First-principles data

- B1 RbF: revTPSS bulk modulus 24 GPa; vs measured: bulk modulus = 26.2 GPa (NaCl structure, 298 K, adiabatic)
- C-type Y$_2$O$_3$: r2SCAN+D4 bulk modulus 151 GPa; vs measured: bulk modulus = 147 GPa (C-type cubic bixbyite, powder, high-pressure XRD)
- trigonal LiCaAlF$_6$ in P$\bar{3}$1c: optB86b-vdW bulk modulus 71 GPa
- zinc-blende HgSe in F$\bar{4}$3m: GGA-PBE bulk modulus 42 GPa; vs measured: bulk modulus = 53.8 GPa
- rhombohedral Bi$_2$Te$_3$: LAK, Reuss's bound, as under hydrostatic pressure bulk modulus 19 GPa; vs measured: bulk modulus = 28.1 GPa (powder, equation-of-state fit below 3.2 GPa)
- Mg7Si4O14(OH)2 in C2: revPBE bulk modulus 118 GPa; vs measured: Mg1.75SiH0.5O4 (alloy, hydrous wadsleyite, Imma): bulk modulus = 153 GPa (single crystal, isothermal, K' fixed at 4, high-pressure X-ray diffraction)
- eitelite Na$_2$Mg(CO$_3$)$_2$: HSE06+D3 bulk modulus 79 GPa; vs measured: bulk modulus = 68.6 GPa (single crystal, synchrotron single-crystal XRD in a diamond-anvil cell)
- tetragonal LiLuF$_4$ in I4$_1$/a: optB86b-vdW bulk modulus 89 GPa; vs measured: bulk modulus = 85 GPa (scheelite, 298 K, Birch-Murnaghan fit, synchrotron powder XRD)
- Mg3Al2Si3O12 in Ia-3d: optB86b-vdW bulk modulus 165 GPa; vs measured: bulk modulus = 175 GPa (garnet, adiabatic)
- cubic EuB$_6$ in Pm$\bar{3}$m: PBE0 bulk modulus 155 GPa; vs measured: bulk modulus = 139 GPa (powder, 295 K, synchrotron X-ray diffraction to 30 GPa in neon)
- tetragonal Li$_2$B$_4$O$_7$ in I4$_1$cd: rVV10 bulk modulus 41 GPa
- ZnSO4·7H2O in P212121: B3LYP bulk modulus 24 GPa
- antifluorite Mg$_2$Si: revPBE+D3 bulk modulus 61 GPa; vs measured: bulk modulus = 55 GPa (Voigt average from measured stiffnesses)
- rhombohedral Be$_2$SiO$_4$ in R$\bar{3}$: optB88-vdW bulk modulus 181 GPa; vs measured: bulk modulus = 201 GPa (high-pressure X-ray diffraction)
- BaMnF4 in Cmc21: GGA-PBE bulk modulus 52 GPa
- Pt: PET-OMAD, Reuss's bound at 300 K, on a structure that the potential relaxed and DFT didn't bulk modulus 258 GPa; vs measured: bulk modulus = 273 GPa (300 K, isothermal, Vinet equation-of-state fit to shock and static data)
- HfB2O5 in P21/c: LDA bulk modulus 247 GPa; vs measured: bulk modulus = 223 GPa (single crystal, synchrotron single-crystal X-ray diffraction in a diamond anvil cell)
- AlB2-type ScB$_2$: r2SCAN0 bulk modulus 204 GPa; vs measured: bulk modulus = 196 GPa (powder, high-pressure X-ray diffraction)
- B2 CsBr: MS2 bulk modulus 15 GPa; vs measured: bulk modulus = 15.93 GPa (CsCl structure, 293 K, adiabatic, ultrasonic pulse)
- C15 ZrCr$_2$: rVV10 bulk modulus 181 GPa; vs measured: bulk modulus = 162 GPa (C15)
- α-Hf: rVV10 bulk modulus 112 GPa; vs measured: bulk modulus = 109 GPa (hcp, polycrystal, 298 K)
- kagome-staircase Ni$_3$V$_2$O$_8$: HSE06+D3 (remark: D3 may have made this false) bulk modulus 154 GPa; vs measured: bulk modulus = 139 GPa (kagome staircase, orthorhombic, 298 K, third-order Birch-Murnaghan fit, hydrostatic data up to 7.6 GPa, synchrotron powder XRD)
- rhombohedral B$_6$O in R$\bar{3}$m: HSEsol bulk modulus 245 GPa; vs measured: bulk modulus = 243 GPa (polycrystal, 99% dense, pulse-echo ultrasound)
- Ti$_2$SnC MAX phase: LDA bulk modulus 158 GPa; vs measured: bulk modulus = 152 GPa (211 MAX phase, hexagonal, powder, 300 K, high-pressure synchrotron XRD in DAC)